First-principles data

| compound | space group | system | functional | remark | result | measured |
|---|---|---|---|---|---|---|
| MgY₂ | I4/mmm | under biaxial strain of +2.25% in the (100) plane | HSE06 hybrid DFT | - | calculated band gap 0.0 eV | - |
| Mg₂NSc | R3̄m | - | PET-OMat-S (machine-learned potential) | - | formation energy -0.3 eV per atom | - |
| CaSnC2O6 | R-3 | +1.5% biaxial strain in the (0001) plane | HSE06 hybrid DFT | - | volume 13 Å³ per atom | - |
| OTa | I4̄m2 | - | DFT (PBEsol) | - | volume 13 Å³ per atom | OTa (Fm-3m): volume 10.81 Å³/atom (diffraction) |
| Al₆BN₈Y | P3m1 | - | HSE06 hybrid DFT | - | formation energy -1.2 eV per atom | - |
| GeSe₆Sn₂ | - | 2D sheet | PBEsol+D3(BJ) | - | ionization energy 5.7 eV | - |
| BaF₆PbSr | Imm2 | - | GLLB-SC | - | calculated band gap 8.3 eV | - |
| stannite Cu₂HgS₄Sn | - | under an applied pressure of 2 GPa | r2SCAN meta-GGA | - | change in volume -2.609 % | - |
| Cl₃PbTl | Pnma | - | r2SCAN meta-GGA | - | volume 30 Å³ per atom | - |
| BeSe₂TeZn₂ | P3m1 | +2.25% biaxial strain in (101̄0), no Poisson relaxation | PBEsol+D3 | - | calculated band gap 0.4 eV | - |
| NiCuAl4 | P3m1 | -3% biaxial strain in the (10-10) plane | optB88-vdW | - | density of states within about 0.2 eV of the Fermi level 0.335 states/eV per atom | - |
| LiYTi2O6 | R3 | +0.5% uniaxial strain along [11-20] | HSE06 hybrid DFT | - | lattice constant a 5.272 Å; lattice constant c 13.49 Å; density 4.395 g/cm³; mean distance to the nearest neighbour 1.922 Å; shortest distance from Y to its first shell of neighbours 2.216 Å; longest distance from Y to its first shell of neighbours 2.372 Å | - |
| MnRu₅Si₄ | P4/mmm | - | mBEEF | not the ground state; doubtful: it includes the strain energy of another functional's geometry | formation energy -0.6 eV per atom | - |
| O₆Pb₂WZn | I4/m | - | DFT (PBEsol) | - | onset of strong absorption (10 per μm) 2.876 eV; reflectance at 589 nm 26.24 %; refractive index at 589 nm 3.100; extinction coefficient at 589 nm 0.000; refractive index at 193 nm 2.183; extinction coefficient at 193 nm 1.759 | - |
| AlFe₂Zn | I4/mmm | NM calculation | WC | doubtful: it includes the strain energy of another functional's geometry | energy relative to the ferromagnetic start 353.9 meV per Fe atom | - |
| AlCrGa₂Rh₄ | P4/mmm | - | r2SCAN+rVV10 | - | formation energy -0.7 eV per atom | - |
| AsB₂P | P3m1 | under biaxial strain of +2.4% in the (0001) plane | SCAN | - | volume 13 Å³ per atom | - |
| Al₄GeSnTe₂ | I4̄ | uniaxially strained by -2.4% along [110] | MACE-MPA-0 (machine-learned potential) | - | volume 29 Å³ per atom | - |
| AlB4N5 | Imm2 | - | MACE-MPA-0 (machine-learned potential) | - | volume 7 Å³ per atom | - |
| AlFeNiTi | F4̄3m | - | HSE06 hybrid DFT | doubtful: it includes the strain energy of another functional's geometry | formation energy -0.4 eV per atom | - |
| LaSn2BiO6 | R-3 | on the lattice of LaSn2TaO6 | PBE0@PBE | - | calculated smallest direct gap 3.247 eV | - |
| MgNi₂Ta | P4/mmm | - | mBEEF | - | density of states within about 0.2 eV of the Fermi level 0.508 states/eV per atom; mean Fermi velocity 4.185 10⁵ m/s | - |
| ferroelectric LiNbO₃ | R3c | - | r2SCAN-L | - | calculated smallest direct gap 3.662 eV | smallest direct gap 4.3 eV (single crystal, 298 K, direct transition) |
| Co₄Ti₃V | P4/mmm | - | DFT (PBEsol) | - | magnetic moment 0.5 μB per atom | - |